Computed values

When a (010) slab of cotunnite-type calcium difluoride (5.3 Å slab) is calculated with GGA-PBEsol, the valence band maximum below the vacuum level is 8.45 eV. As measured, CaF2 (Fm-3m) has an ionisation energy of 11.96 eV (printed as work function, Fermi energy plus half the gap).
We ran HSE06 on a (11-20) slab of MgPbO3 (space group R3c) (8.1 Å slab) and found that its valence band maximum below the vacuum level is 7.92 eV.
When a sheet of Sb3GaSe4Te2 (space group Cm) (1L nanosheet) is calculated with r2SCAN+D4 (remark: doubtful), the valence band maximum below the vacuum level is 4.65 eV.
When a (11-20) slab of ordered Si0.5Ge0.5 (space group P3m1) (7.9 Å layer with hydrogen surface passivation) is calculated with GGA-PBE, the valence band maximum below the vacuum level is 4.61 eV.
When a (100) slab of ordered Hf0.5Ti0.5O2 (space group Pmn2_1) (3.9 Å slab) is calculated with PBEsol+U, the valence band maximum below the vacuum level is 7.47 eV.
We ran PBE+D4 on a (11-20) slab of ordered Cd0.5Zn0.5S (space group P3m1) (5.9 Å slab) and found that its valence band maximum below the vacuum level is 6.12 eV.
When a (110) film of thorium(IV) silicate (thickness ≈ 13 Å, S substituted for the outermost O) is calculated with HSE06, the valence band maximum below the vacuum level is 6.51 eV.
When the (11-20) surface of ScAlN2 (space group P3m1) (8.3 Å film) is calculated with LDA, the valence band maximum below the vacuum level is 4.60 eV.
We ran LDA on a sheet of tungstenite (tungsten(IV) sulfide) (space group P6_3/mmc) (3-layer) and found that its valence band maximum below the vacuum level is 5.46 eV. When WS2 (R3m) is measured, the ionisation energy is 5.74 eV (film, 1 layer).
We ran HSE06@PBE on a (11-20) slab of digallium trisulfide (space group R-3c) (12.4 Å slab) and found that its valence band maximum below the vacuum level is 7.16 eV.
We ran PBE+D3(BJ) on a sheet of Sb4SeSTe4 (space group Pm) (2-layer) (remark: doubtful) and found that its valence band maximum below the vacuum level is 4.77 eV.
When a (010) slab of alumotantite (aluminum orthotantalate) (16.9 Å slab) is calculated with PBE0@PBE, the valence band maximum below the vacuum level is 8.74 eV.